DFT (PBE) predicts that trigonal Nb2Si (space group P-3m1) has a density of states within about 0.2 eV of the Fermi energy of 0.520 states/eV per atom and an average electron speed at the Fermi level of 5.748 10⁵ m/s.
WC gives NbP (space group Fm-3m) a density of states within about 0.2 eV of the Fermi energy of 0.731 states/eV per atom and an average electron speed at the Fermi level of 6.758 10⁵ m/s.
DFT (PBEsol) predicts that hexagonal Ni3Sb (space group P6_3/mmc) has a density of states within about 0.2 eV of the Fermi energy of 0.777 states/eV per atom.
DFT (PBE) predicts that orthorhombic Cr2HfZrN4 (space group Cmmm) has a density of states within about 0.2 eV of the Fermi energy of 0.360 states/eV per atom, a spin polarization around the Fermi energy of 22.27 % and a largest single-site spin moment (m_max) of 2.765 μ_B.
vdW-DF gives η-AuSn4 (space group Ccce) (same cell size and shape as CuSn4) a density of states within about 0.2 eV of the Fermi energy of 0.483 states/eV per atom.
DFT (PBEsol) gives monoclinic TaVN2 (space group Cm) a density of states within about 0.2 eV of the Fermi energy of 0.418 states/eV per atom.
DFT (PBE) predicts that tetragonal MoWAl (space group I4mm) (same cell size and shape as MoCrAl) has a density of states within about 0.2 eV of the Fermi energy of 0.854 states/eV per atom and an average electron speed at the Fermi level of 3.196 10⁵ m/s.
DFT (PBEsol) predicts that orthorhombic Sn2SiGe3 (space group Imm2) ((001) in-plane biaxial strain of +1%, no out-of-plane cell relaxation) has a density of states within about 0.2 eV of the Fermi energy of 0.066 states/eV per atom, an E(ε) − E(0) of 1.949 meV atom⁻¹ and an average in-plane stress (tensile positive) of 1.294 GPa.
WC predicts that tetragonal TiTlAlAs2 (space group P-4m2) has a density of states within about 0.2 eV of the Fermi energy of 0.714 states/eV per atom.
PBE+rVV10L predicts that orthorhombic SnGe (space group Imm2) (+1% equibiaxial strain in (001)) has a density of states within about 0.2 eV of the Fermi energy of 0.068 states/eV per atom.
PBE+D3(BJ) gives cubic K (space group Im-3m) a density of states within about 0.2 eV of the Fermi energy of 0.738 states/eV per atom, an average electron speed at the Fermi level of 8.206 10⁵ m/s, an arithmetic mean of the Voigt and Reuss shear moduli of 1.48 GPa, an aggregate Young's modulus Y (VRH) of 3.97 GPa, an elastic tensor component C11 of 4.75 GPa and an elastic tensor component C12 of 3.86 GPa. Measurements on it find a shear modulus of 1.3 GPa (bcc), a Young's modulus of 3.6 GPa (bcc), a C11 of 3.7 GPa (300 K) and a C12 of 3.1 GPa (bcc, 298 K).
DFT-LDA predicts that monoclinic NbTa3P4 (space group Pm) (under uniaxial strain of +1.2% in the [100] direction) has a density of states within about 0.2 eV of the Fermi energy of 0.425 states/eV per atom.
PBE+SOC predicts that a 2D form of MoSnSe4 has a density of states within about 0.2 eV of the Fermi energy of 0.576 states/eV per atom.
DFT-LDA predicts that FeNiSbBr (space group P3m1) (on the lattice of FeNiAsBr) has a density of states within about 0.2 eV of the Fermi energy of 1.085 states/eV per atom, an average electron speed at the Fermi level of 1.830 10⁵ m/s, a spin polarization around the Fermi energy of -51.03 % and a largest single-site spin moment (m_max) of 2.043 μ_B.
AM05 gives tetragonal Zn3Cd (space group I4/mmm) a density of states within about 0.2 eV of the Fermi energy of 0.304 states/eV per atom and an average electron speed at the Fermi level of 13.77 10⁵ m/s.
r2SCAN+rVV10 predicts that HfSnTe4 (space group P4/mmm) (at 1 GPa) has a density of states within about 0.2 eV of the Fermi energy of 0.558 states/eV per atom.
DFT (PBEsol) gives tetragonal W7Mo (space group P-4m2) (under uniaxial strain of +2% in the [110] direction) (remark: doubtful) a density of states within about 0.2 eV of the Fermi energy of 0.403 states/eV per atom.
r2SCAN meta-GGA predicts that trigonal Hg2PI (space group P3m1) has a density of states within about 0.2 eV of the Fermi energy of 0.038 states/eV per atom.
DFT-LDA gives trigonal PdCo (space group P3m1) a density of states within about 0.2 eV of the Fermi energy of 0.996 states/eV per atom, an average electron speed at the Fermi level of 3.329 10⁵ m/s, a spin polarization around the Fermi energy of -57.90 % and a largest single-site spin moment (m_max) of 1.841 μ_B. Experiment gives PdCo (alloy, Fm-3m) an ordered moment of 2 μB (for Co, neutron diffuse scattering).
PBE+D3(BJ) gives tetragonal Au3La (space group P4/mmm) a density of states within about 0.2 eV of the Fermi energy of 0.451 states/eV per atom and an average electron speed at the Fermi level of 6.444 10⁵ m/s.
vdW-DF-cx gives BaGa2H2 (space group P-3m1) (+1.5% uniaxial strain along [0001]) a density of states within about 0.2 eV of the Fermi energy of 0.053 states/eV per atom, an E(ε) − E(0) of 0.725 meV atom⁻¹ and an applied uniaxial stress (σ > 0 for tension) of 0.878 GPa.
LDA (VWN) gives trigonal SnSi2Ge3 (space group P3m1) a density of states within about 0.2 eV of the Fermi energy of 0.058 states/eV per atom.
WC predicts that orthorhombic Hg3Ag3P2 (space group Pmmm) has a density of states within about 0.2 eV of the Fermi energy of 0.381 states/eV per atom.
DFT (PBE) gives rhombohedral AuScSTe (space group R3m) (remark: doubtful) a density of states within about 0.2 eV of the Fermi energy of 0.042 states/eV per atom.
DFT (PBE) predicts that rhombohedral WTaCAl (space group R3m) has a density of states within about 0.2 eV of the Fermi energy of 0.743 states/eV per atom, an average electron speed at the Fermi level of 3.814 10⁵ m/s, an elastic tensor component C11 of 314.2 GPa, an elastic tensor component C12 of 98.77 GPa, an elastic tensor component C13 of 131.1 GPa and an elastic tensor component C33 of 341.7 GPa.
revTPSS predicts that Pd (space group Fm-3m) (at 3 GPa) has a density of states within about 0.2 eV of the Fermi energy of 2.053 states/eV per atom and an average electron speed at the Fermi level of 3.047 10⁵ m/s.
DFT (PBE) gives rhombohedral CuZnSn2O6 (space group R3) (same cell size and shape as CdZnSn2O6) a density of states within about 0.2 eV of the Fermi energy of 0.432 states/eV per atom, a spin polarization around the Fermi energy of -99.90 % and a largest single-site spin moment (m_max) of 0.604 μ_B.
LAK predicts that B2 AlIr (space group Pm-3m) (same cell size and shape as AlCu) (remark: doubtful) has a density of states within about 0.2 eV of the Fermi energy of 0.206 states/eV per atom.
r2SCAN meta-GGA predicts that orthorhombic IrWO5 (space group Amm2) ((001) in-plane biaxial strain of +1.6%, no out-of-plane cell relaxation) has a density of states within about 0.2 eV of the Fermi energy of 0.262 states/eV per atom, an E(ε) − E(0) of 12.38 meV atom⁻¹ and an average in-plane stress (tensile positive) of 9.410 GPa.
PBE+D3(BJ) gives trigonal TaReS2Te2 (space group P3m1) a density of states within about 0.2 eV of the Fermi energy of 0.853 states/eV per atom.
DFT (PBEsol) gives SbGaN2 (space group P-4m2) a density of states within about 0.2 eV of the Fermi energy of 0.367 states/eV per atom and an average electron speed at the Fermi level of 4.027 10⁵ m/s.
DFT (PBEsol) predicts that hexagonal close-packed Pt has a density of states within about 0.2 eV of the Fermi energy of 1.858 states/eV per atom and an average electron speed at the Fermi level of 3.801 10⁵ m/s.